Simulation summary

optB88-vdW predicts that ordered MgTe<sub>0.75</sub>Se<sub>0.25</sub> (Pmm2) has a cell volume per atom of 32 Å3/atom.

r2SCAN+rVV10 gives ordered Ba<sub>0.5</sub>Sr<sub>0.5</sub>Cu<sub>2</sub> (Immm) a density of states within about 0.2 eV of the Fermi energy of 0.391 states/eV per atom.

AK13 predicts that CsIrO2 (P-3m1) has a ⟨ε<sub>∞</sub>⟩ of 6.096, a polarization-averaged long-wavelength refractive index of 2.469 and an optical anisotropy Δn (n<sub>e</sub> − n<sub>o</sub>) of -0.282.

GGA-PBEsol predicts that InBr<sub>2</sub>I (P6<sub>3</sub>/mmc) has an E<sub>f</sub> of -0.5 eV atom⁻¹.

DFT-LDA gives MgO (Fm-3m) a cell volume per atom of 9 Å3/atom. As measured, it has a volume of 9.35 Å³/atom (300 K, diffraction).

GGA-PBEsol gives RuPdSi (F-43m) a B<sub>0</sub> of 214 GPa.

r2SCAN0 gives ordered In<sub>0.25</sub>Al<sub>0.75</sub>P<sub>0.5</sub>As<sub>0.5</sub> (R3m) (+1% biaxial strain in the (0001) plane) a theoretical lowest direct bandgap of 3.436 eV, a strain energy of 2.525 meV/atom and an avg. in-plane stress (+ = tension) of 1.760 GPa.

B1WC gives Ge<sub>2</sub>As<sub>2</sub>Te<sub>5</sub> (P-3m1) (-1.6% biaxial strain in the (10-10) plane) (remark: doubtful) a theoretical energy gap of 0.6 eV.

GGA-PBEsol predicts that Cd<sub>4</sub>Zn<sub>2</sub>SeTe<sub>5</sub> (P3m1) has an E<sub>f</sub> of -0.4 eV atom⁻¹.

MS1 predicts that Ca2SnS3 (P-3m1) has an E<sub>f</sub> of -1.6 eV atom⁻¹.

GGA-PBEsol gives AgSrI<sub>2</sub>Br (C2) (on the lattice of BaAgI2Br) (remark: without LO-TO splitting) a highest Γ-point phonon frequency of 137 cm-1.

HSE03 predicts that ordered Ga<sub>0.5</sub>Al<sub>1.5</sub>PBi (R3m) (-1.5% biaxial strain in the (0001) plane) has a cell volume per atom of 25 Å3/atom.